DFT results

formula & space group & system & experiment & functional & volume [Å³ per atom] \\
\hline
B2 CoGa & Pm$\bar{3}$m & +2% uniaxial strain along [001] & unstrained CoGa (Pm-3m): volume 11.98 Å³/atom (diffraction) & r2SCAN meta-GGA & 12 \\